Computed values

NiSi₂ (nickel disilicide) [Fm3̄m, cubic] / DFT-PBE / V/N: 13.4 Å3/atom; vs lab value: volume = 13.17 Å³/atom (diffraction)
MgCoO₂ [Cm, monoclinic], (100)-plane biaxial strain: -1% / DFT-PBE / V/N: 11.8 Å3/atom